1. rhombohedral KS₂Sb (R-3, No. 148): HSE computed band gap 3.12 eV [observed: KS2Sb (C2/c): band gap 1.67 eV (polycrystal, 300 K, database entry flagged as not calculated)]
2. hexagonal In₂Pt₃ (0001) (P6₃/mmc, No. 194): r²SCAN surface energy 1.05 J/m2
3. orthorhombic ClTl (Cmcm, No. 63): r2SCAN+rVV10 ΔEf -1.20 eV/atom [observed: ClTl (Pm-3m): formation enthalpy -204.1 kJ/mol (298 K)]
4. orthorhombic BeF₄Hg (Ama2, No. 40): HSE computed lowest direct bandgap 4.72 eV, computed Eg (with SOC) 4.48 eV
5. orthorhombic CdO₂Zn (210) (Pna2₁, No. 33): r²SCAN surface energy 1.02 J/m2
6. MoIrB (Pnma): r²SCAN magnetic moment per atom 0.00 μB per atom
7. V3O7 (P21/c), (001) surface, on: cation: r2SCAN+U adsorption energy for NH₃ bound to a cationic metal or metalloid centre -1.37 eV
8. IrPd2Al2Pb (I4/mmm): r²SCAN B0 77 GPa
9. GaGeSe (R-3m): r2SCAN+rVV10 magnetic moment per atom 0.00 μB per atom
10. CsCuHfS3 (Cmcm): r²SCAN ρ_calc 5.47 g/cm³, energy above the convex hull of competing phases -87 meV/atom, atomisation energy per atom 4.79 eV/atom
11. hexagonal NaNbSe₂ (P6₃/mmc, No. 194): HSE computed lowest direct bandgap 1.57 eV, computed Eg (with SOC) 0.99 eV
12. hexagonal PbH₆C₂P₂O₆ (P6₃, No. 173): r2SCAN+rVV10 ΔEf -1.09 eV/atom
13. In7GaS8 (Pm): r2SCAN+rVV10 ρ_calc 5.01 g/cm³, energy above the convex hull of competing phases 16 meV/atom, atomisation energy per atom 3.57 eV/atom
14. orthorhombic Co₃FeMn₄ (114) (Immm, No. 71): r²SCAN surface energy 2.30 J/m2
15. monoclinic In₃Li₃Se₄SiTe₄ (P2, No. 3): an optimally tuned hybrid (PBE-based, with a spin-orbit correction) computed difference between the minimum direct gap and the fundamental gap with the optimally tuned hybrid functional 0.00 eV
16. tetragonal BaPbS₂ (105) (I4₁/amd, No. 141): r2SCAN+rVV10 surface energy 0.46 J/m2
17. SrFeO4 (I41/amd): r²SCAN computed band gap 1.63 eV
18. SnTe (P213): r2SCAN+rVV10 magnetic moment per atom 0.00 μB per atom
19. tetragonal NNa₂Ni₂ (P4/mmm, No. 123): r²SCAN (remark: the magnetic order is undecided) maximum local magnetic moment 0.53 μ_B, μ0M 0.00 T, absolute spin polarisation at the Fermi level 0.00 %, energy gain of the FM state over the most stable alternative spin configuration -3 meV per magnetic atom
20. monoclinic O₇Pb₂Ta₂ (100) (P2/c, No. 13): r²SCAN ionization potential 5.18 eV
21. trigonal Al₃₅CmN₃₆ (P3m1, No. 156): r²SCAN V/N 10.6 Å3/atom
22. tetragonal Bi₂Mg₅Te₂ (103) (I-42d, No. 122): r2SCAN+rVV10 (remark: perhaps lowered by a distortion) surface energy 0.56 J/m2
23. orthorhombic Ni₃Sb₃Sc₂Zn (Imm2, No. 44): r2SCAN+rVV10 average energy of a set of vacancies 1.85 eV
24. MgCo3 (Cmcm): r²SCAN ΔEf 0.23 eV/atom
25. cubic B₃LiN₆Na₂Y₂ (Pn-3m, No. 224): DD-r2SCANH with spin-orbit coupling DD-r²SCANH direct–fundamental gap difference Eg,dir − Eg 0.00 eV
26. trigonal Ge₂HfN₄ (P-3m1, No. 164): r²SCAN ρ_calc 7.42 g/cm³, energy above the convex hull of competing phases 68 meV/atom, atomisation energy per atom 5.42 eV/atom
27. orthorhombic F₂GeO (Pnnm, No. 58): r2SCAN+rVV10 magnetic moment per atom 0.00 μB per atom
28. monoclinic Be₃Li₁₀O₈ (P2/c, No. 13): r²SCAN V/N 8.4 Å3/atom
29. orthorhombic GaIr₂ (Pbam, No. 55): r²SCAN magnetic moment per atom 0.00 μB per atom
30. LuMo3 (P4/nmm), (001) surface: r²SCAN surface energy 0.82 J/m2
31. rhombohedral Pt₁₂Sn₃Ta (R-3m, No. 166): r²SCAN modulus of elasticity in shear 74 GPa, E 201 GPa
32. monoclinic Ca₈Ge₁₁O₃₂Pd (C2/m, No. 12): HSE magnetic moment per atom 0.00 μB per atom